Calculated properties

L12 Cu<sub>3</sub>Au by DFT (r2SCAN) → volume 13.0 Å³/atom; vs observed: volume 13.08 Å³/atom (diffraction)
ilmenite-type magnesium titanate, on the r2SCAN structure by AFQMC (remark: in a supercell of 10 atoms, carried to the infinite crystal by the RPA) → volume 10.2 Å³/atom; vs observed: volume 10.25 Å³/atom (diffraction)